Computed values

Compound & Space group & Case & Theory & Result & expt. \\
\hline
thortveitite-type In$_{2}$Si$_{2}$O$_{7}$ & - & +2.4% uniaxial strain along [100], other dimensions held & LDA & computed band gap 2.62 eV & - \\
Ba$_{2}$AsSbS$_{6}$ & Fm$\bar{3}$m, cubic & - & LDA & density of states within about 0.2 eV of the Fermi level 0.450 states/eV per atom & - \\
θ-TaN & - & - & PET-MAD-S 1.6 (machine-learned potential) & volume 10.7 Å³ per atom & volume = 10.78 Å³/atom (diffraction) \\
CaCl2-type CaBr$_{2}$ & Pnnm, orthorhombic & +2.4% biaxial strain in the (100) plane & MACE-MPA-0 (machine-learned potential) & lowest optical phonon at the zone centre (negative if imaginary) 16.36 cm⁻¹ & - \\
gamma-Li$_{3}$AsO$_{4}$ & - & - & MACE-MPA-0+D3(BJ) (machine-learned potential) & volume 10.9 Å³ per atom & - \\
Ti$_{2}$Nb$_{3}$CrN$_{6}$ & P3m1, trigonal & +2% uniaxial strain along [11-20] & PET-OMat-S (machine-learned potential) & volume 10.2 Å³ per atom & - \\
Fe$_{4}$Co$_{3}$Ni & Cmmm, orthorhombic & +1.5% uniaxial strain along [010] & LDA (VWN) & net magnetic moment 2.09 μB per atom & - \\
MnSe & R$\bar{3}$m, rhombohedral & - & PBEsol & net magnetic moment 0.00 μB per atom & - \\